Computed values

compound, symmetry, system, method, remark, result, lab value
Ru2NiAl3, P-3m1, at 5 GPa, PET-OMat-S (machine-learned potential), without LO-TO splitting, highest-frequency Γ mode without LO–TO splitting 363 cm-1, -
CdHg3Zn4S8, P3m1, -, r2SCAN, -, frequency of the lowest Γ-point optical mode (negative values denote imaginary frequencies) 16.19 cm-1, -
Ga3InTe3S, P3m1, under 2 GPa pressure, r2SCAN+D3(BJ), -, change in cell volume -6.055 %, -
TiBr3, R-3, -, r2SCAN, -, maximum spin magnetic moment on a single atom 0.912 Bohr magnetons, -
Sc2O3, C2/m, -, r2SCAN, doubtful: two programs disagree under PBEsol, a 11.82 Å, -
AgLi3Sr4As4, Imm2, -, PBEsol, doubtful, me* 0.36 m_e, -
Rb2TeBrCl5, Cm, -, PBEsol, -, incompressibility 11 GPa, -
Zr3Ti5N4, Imm2, -, PBEsol, -, incompressibility 203 GPa, -
VTaN2, Pmma, -, MACE-MPA-0 (machine-learned potential), -, shear modulus (VRH average) 131.9 GPa; Hill-averaged Young's modulus 346.3 GPa; Poisson's ratio from the Hill-averaged bulk and shear moduli 0.313; longitudinal wave speed cL in a polycrystal 6.692 km s⁻¹; polycrystalline shear wave velocity 3.493 km s⁻¹; Debye temperature from elastic constants 540.4 K, -
AlSr2O3H, I4mm, -3% (110) biaxial strain, SevenNet-0 (machine-learned potential), -, V/N 12.8 Å3/atom, -
In4Sc3Si2, P-62m, -, HSE12s, -, calculated Eg 0.00 eV, -
L21 Co2FeGe, -, -1.2% [110] uniaxial strain, MS-PBEl, -, DOS near EF (about ±0.2 eV) 0.308 states/eV per atom; mean carrier speed at the Fermi energy 5.347 10⁵ m/s; electron spin polarization in an energy window around EF 3.18 %; maximum spin magnetic moment on a single atom 3.046 Bohr magnetons; strain energy per atom 1.245 meV atom⁻¹; σ_uniaxial (tensile > 0) -3.120 GPa, -
2H delafossite CuYO2, -, +1% (0001) biaxial strain, DD-PBE0, -, calculated Eg 4.36 eV, unstrained CuYO2 (phase not stated): optical gap = 3.5 eV
MnSrBaTeO6, F-43m, -, BEEF-vdW, not the ground state, E_form -2.11 eV per atom, -
PdNb2Ti3, P4/mmm, -, optB86b-vdW, -, DOS near EF (about ±0.4 eV) 1.244 states/eV per atom, -
Cd2KCsSPo2, Cm, +3.6% (001) biaxial strain, r2SCAN, -, strain energy per atom 8.833 meV atom⁻¹; mean biaxial stress (tension positive) 1.001 GPa, -
HfZn3Mg3O8, C2/m, -, r2SCAN, -, "frequency of the lowest Γ-point optical mode (negative values denote imaginary frequencies) 56.54 cm-1; orientationally averaged electronic relative permittivity εr,∞ 3.796; orientationally averaged refractive index in the long-wavelength limit 1.948", -
AlCuTe2, I-42d, under 1.5 GPa pressure, rVV10, -, calculated minimum direct energy gap 0.950 eV, "AlCuTe2 (chalcopyrite, I-42d) at ambient pressure: band gap = 2.06 eV (300 K)"
GaInNa2Te4, I-42m, -, PBEsol, -, V/N 35.6 Å3/atom, -
TlCs4I4Cl, I4, "uniaxially strained by +1.6% along [100], zero transverse strain", PBEsol, -, strain energy per atom 0.928 meV atom⁻¹; σ_uniaxial (tensile > 0) 0.356 GPa, -
Al2NbHf3C2, P3m1, -, PBEsol, -, C33 268.0 GPa; C44 119.9 GPa; Poisson's ratio from the Hill-averaged bulk and shear moduli 0.206; longitudinal wave speed cL in a polycrystal 5.713 km s⁻¹; polycrystalline shear wave velocity 3.477 km s⁻¹; Debye temperature from elastic constants 456.7 K, -
Zn4BeS5, I-4m2, -, HSE06, -, calculated Eg 3.67 eV, -
NaBO2, Cmc21, +1.5% [010] uniaxial strain, LDA, doubtful: it relaxed to a cell whose proportions differ from the given one's by over 8%, calculated Eg 4.51 eV, -
Z-phase TaCrN, P4/nmm, +1.5% biaxial strain in the (001) plane, HSE06, -, frequency of the lowest Γ-point optical mode (negative values denote imaginary frequencies) 109.5 cm-1, -
HgCs2Po2, C2/m, +1.5% [001] uniaxial strain, PBEsol, without LO-TO splitting, highest-frequency Γ mode without LO–TO splitting 170 cm-1, -
CaF2, P42/mnm, -, r2SCAN+D3(BJ), doubtful: it includes the strain energy of another functional's geometry, energy relative to the fluorite phase 98.01 meV atom⁻¹, -
BaSnPbO3, Cc, -, MACE-MPA-0 (machine-learned potential), -, E_form -1.86 eV per atom, -
SnCs2Cl3I, I4mm, -, LDA, -, V/N 37.2 Å3/atom, -
ZrVGe, I4/mmm, -, r2SCAN, -, a 3.735 Å; cell length c 14.52 Å; crystallographic density Dx 7.043 g/cm3; avg. NN distance rNN 2.659 Å; average distance between V and its 8 nearest neighbours 2.631 Å, a = 3.75 Å
Na2TeBr4I2, I4/m, -, r2SCAN, -, calculated Eg 1.75 eV, -
Pd2W, Immm, -, EAM (force field), -, V/N 16.1 Å3/atom, -
Cs2PtI2Br2, Pmm2, -, PBEsol, -, me* 0.72 m_e, -